Formula, Symmetry, System, Functional, Result, measured
TaAlSr2O6, "P4/mmm, no. 123", -, PBEsol, density ρ 6.627 g cm⁻³; average distance from each atom to its closest neighbor 2.079 Å; lattice parameter along the a axis 3.925 Å; c-axis lattice parameter 7.795 Å; avg. NN distance at the Al site (6 neighbors) 1.954 Å, -
sulvanite Cu3NbS4, P-43m, +2% uniaxial strain along [001], PBEsol, density ρ 4.196 g cm⁻³; average distance from each atom to its closest neighbor 2.320 Å; minimum first-shell coordination distance d_min of S 2.305 Å; longest S bond length in the first coordination shell 2.353 Å; mean transverse strain ε_trans -0.236 %, -
Al, P6/mmm, -, PBEsol, density ρ 2.667 g cm⁻³; average distance from each atom to its closest neighbor 2.687 Å; lattice parameter along the a axis 4.601 Å; c-axis lattice parameter 2.749 Å; shortest distance between aluminum and a neighbouring atom 2.656 Å, "Al (phase not stated): density = 2.7 g/cm³ (293 K, cubic)"
TiHf3O8, "P-4m2, no. 115", -, PBEsol, density ρ 9.353 g cm⁻³; average distance from each atom to its closest neighbor 2.017 Å; lattice parameter along the a axis 3.512 Å; c-axis lattice parameter 10.24 Å; avg. NN distance at the Ti site (4 neighbors) 1.980 Å, -
GaN, -, -, PBEsol, density ρ 6.113 g cm⁻³; average distance from each atom to its closest neighbor 1.946 Å; lattice parameter along the a axis 3.183 Å; c-axis lattice parameter 5.185 Å; avg. NN distance at the Ga site (4 neighbors) 1.947 Å, "density = 6.1 g/cm³ (298 K), a = 3.19, c = 5.18 Å (2H)"
Al4SbAs3, "P-43m, no. 215", -0.75% biaxial strain in the (001) plane, PBE, density ρ 3.783 g cm⁻³; average distance from each atom to its closest neighbor 2.516 Å; minimum first-shell coordination distance d_min of Sb 2.623 Å; longest Sb bond length in the first coordination shell 2.623 Å; lattice strain perpendicular to the (001) planes 0.701 %, -
WMoS4, P21/m, -, PBE+D3(BJ), density ρ 6.418 g cm⁻³; average distance from each atom to its closest neighbor 2.409 Å; lattice parameter along the a axis 5.686 Å; lattice constant b 3.187 Å; c-axis lattice parameter 11.72 Å; angle β between the conventional lattice vectors a and c 96.32 degrees, -
GaScSb2, "P3m1, no. 156", -, PBEsol, density ρ 4.671 g cm⁻³; average distance from each atom to its closest neighbor 2.701 Å; lattice parameter along the a axis 4.396 Å; c-axis lattice parameter 7.608 Å; avg. NN distance at the Sc site (4 neighbors) 2.817 Å, -
Mg2SeTe, R3m, -, r2SCAN, density ρ 3.545 g cm⁻³; average distance from each atom to its closest neighbor 2.634 Å; lattice parameter along the a axis 4.384 Å; c-axis lattice parameter 21.55 Å; avg. NN distance at the Mg site (4 neighbors) 2.691 Å, -
NaHg4As3, P4/mmm, -, PBE, density ρ 8.600 g cm⁻³; average distance from each atom to its closest neighbor 2.821 Å; lattice parameter along the a axis 5.376 Å; c-axis lattice parameter 7.016 Å; avg. NN distance at the Na site (16 neighbors) 3.611 Å, -
Nb2SnBa3O9, "P4/mmm, no. 123", -, r2SCAN, density ρ 6.844 g cm⁻³; average distance from each atom to its closest neighbor 2.220 Å; lattice parameter along the a axis 4.104 Å; c-axis lattice parameter 12.40 Å; avg. NN distance at the Sn site (6 neighbors) 2.061 Å, -
CuPTe2, "P-4m2, no. 115", -, PBEsol, density ρ 5.881 g cm⁻³; average distance from each atom to its closest neighbor 2.584 Å; lattice parameter along the a axis 4.625 Å; c-axis lattice parameter 4.617 Å; avg. NN distance at the P site (4 neighbors) 2.583 Å, -
Sr3ZrSn2O9, Pmm2, -, PBEsol, density ρ 5.977 g cm⁻³; average distance from each atom to its closest neighbor 2.184 Å; lattice parameter along the a axis 4.088 Å; lattice constant b 12.20 Å; c-axis lattice parameter 4.096 Å; mean first-shell distance at the Sr site 2.848 Å, -
TlNd3, "Pm-3m, no. 221", -, PBE, density ρ 8.520 g cm⁻³; average distance from each atom to its closest neighbor 3.528 Å; lattice parameter along the a axis 4.989 Å; avg. NN distance at the Nd site (12 neighbors) 3.528 Å, a = 4.922 Å (diffraction)
Ti2VCu3, P3m1, -, LDA, density ρ 7.348 g cm⁻³; average distance from each atom to its closest neighbor 2.553 Å; lattice parameter along the a axis 2.572 Å; c-axis lattice parameter 13.31 Å; avg. NN distance at the V site (12 neighbors) 2.638 Å, -
SbGaN2, "P3m1, no. 156", -, PBE, density ρ 5.353 g cm⁻³; average distance from each atom to its closest neighbor 2.033 Å; lattice parameter along the a axis 3.264 Å; c-axis lattice parameter 7.380 Å; avg. NN distance at the Sb site (4 neighbors) 2.441 Å, -
TiZrPb2O6, "R3m, no. 160", -, PBEsol, density ρ 8.097 g cm⁻³; average distance from each atom to its closest neighbor 2.057 Å; lattice parameter along the a axis 5.707 Å, -
In2NSb, "P3m1, no. 156", -, PBE, density ρ 6.089 g cm⁻³; average distance from each atom to its closest neighbor 2.374 Å; lattice parameter along the a axis 3.997 Å; c-axis lattice parameter 7.201 Å; avg. NN distance at the N site (4 neighbors) 2.313 Å, -
NiFe, R-3m, -, PBE, density ρ 8.408 g cm⁻³; average distance from each atom to its closest neighbor 2.513 Å; lattice parameter along the a axis 2.513 Å; c-axis lattice parameter 12.41 Å; avg. NN distance at the Fe site (12 neighbors) 2.520 Å, "NiFe (tetrataenite, P4/mmm): density = 8.28 g/cm³"
ZnCdTe2, "P3m1, no. 156", -, PBE, density ρ 5.475 g cm⁻³; average distance from each atom to its closest neighbor 2.729 Å; lattice parameter along the a axis 4.509 Å; c-axis lattice parameter 7.458 Å; avg. NN distance at the Te site (4 neighbors) 2.775 Å, -
SnZrSrBaO6, "F-43m, no. 216", +2% biaxial strain in the (001) plane, LDA, density ρ 6.320 g cm⁻³; average distance from each atom to its closest neighbor 2.214 Å; minimum first-shell coordination distance d_min of Sn 2.005 Å; longest Sn bond length in the first coordination shell 2.075 Å; lattice strain perpendicular to the (001) planes -1.079 %, -
Fe2P-type Pd2Si, -, -, PBEsol, density ρ 9.607 g cm⁻³; average distance from each atom to its closest neighbor 2.457 Å; lattice parameter along the a axis 6.471 Å; c-axis lattice parameter 3.445 Å; mean first-shell distance at the Pd site 2.646 Å, "density = 9.46 g/cm³ (hexagonal, large cell), a = 6.493 Å (Fe2P type)"
zinc-blende CdS, -, +1.5% uniaxial strain along [001], PBEsol, density ρ 4.825 g cm⁻³; average distance from each atom to its closest neighbor 2.528 Å; minimum first-shell coordination distance d_min of Cd 2.528 Å; longest Cd bond length in the first coordination shell 2.528 Å; mean transverse strain ε_trans -0.634 %, "unstrained CdS (cubic, F-43m): density = 4.82 g/cm³"
HfSSe, "P3m1, no. 156", -, PBE+D3(BJ), density ρ 7.010 g cm⁻³; average distance from each atom to its closest neighbor 2.579 Å; lattice parameter along the a axis 3.656 Å; c-axis lattice parameter 5.925 Å; avg. NN distance at the Hf site (6 neighbors) 2.601 Å, -
GeHf2C2Sn, "P3m1, no. 156", -, LDA, density ρ 8.941 g cm⁻³; average distance from each atom to its closest neighbor 2.186 Å; lattice parameter along the a axis 3.441 Å; c-axis lattice parameter 10.37 Å; mean first-shell distance at the Hf site 2.108 Å, -
Nb2ScKO6, "P4/mmm, no. 123", -, PBE, density ρ 4.734 g cm⁻³; average distance from each atom to its closest neighbor 2.147 Å; lattice parameter along the a axis 4.020 Å; c-axis lattice parameter 7.940 Å; avg. NN distance at the Nb site (6 neighbors) 2.007 Å, -
AgGaSn, I4mm, -, PBEsol, density ρ 8.214 g cm⁻³; average distance from each atom to its closest neighbor 2.885 Å; lattice parameter along the a axis 3.133 Å; c-axis lattice parameter 12.21 Å; avg. NN distance at the Ag site (12 neighbors) 2.998 Å, -
InP, "P4/nmm, no. 129", -, PBE+D3(BJ), density ρ 5.676 g cm⁻³; average distance from each atom to its closest neighbor 2.684 Å; lattice parameter along the a axis 4.521 Å; c-axis lattice parameter 4.174 Å; avg. NN distance at the P site (4 neighbors) 2.684 Å, InP (F-43m): density = 4.787 g/cm³ (300 K)
Bi4GaAl3, "P-43m, no. 215", +1% biaxial strain in the (001) plane, PBEsol, density ρ 6.356 g cm⁻³; average distance from each atom to its closest neighbor 2.754 Å; minimum first-shell coordination distance d_min of Al 2.757 Å; longest Al bond length in the first coordination shell 2.757 Å; lattice strain perpendicular to the (001) planes -1.085 %, -
Cd8S2Se5Te, "Pm, no. 6", -, rev-vdW-DF2, density ρ 6.635 g cm⁻³; average distance from each atom to its closest neighbor 2.745 Å; lattice parameter along the a axis 8.119 Å; lattice constant b 4.015 Å; c-axis lattice parameter 11.41 Å; angle β between the conventional lattice vectors a and c 90.28 degrees, -
Cu2Ag2SeTe, "P4mm, no. 99", -, r2SCAN, density ρ 8.036 g cm⁻³; average distance from each atom to its closest neighbor 2.684 Å; lattice parameter along the a axis 4.262 Å; c-axis lattice parameter 6.250 Å; avg. NN distance at the Ag site (9 neighbors) 2.903 Å, -
MgSn3O4, P4mm, -, r2SCAN+rVV10, density ρ 5.311 g cm⁻³; average distance from each atom to its closest neighbor 2.120 Å; lattice parameter along the a axis 3.817 Å; c-axis lattice parameter 9.536 Å; avg. NN distance at the Mg site (4 neighbors) 1.971 Å, -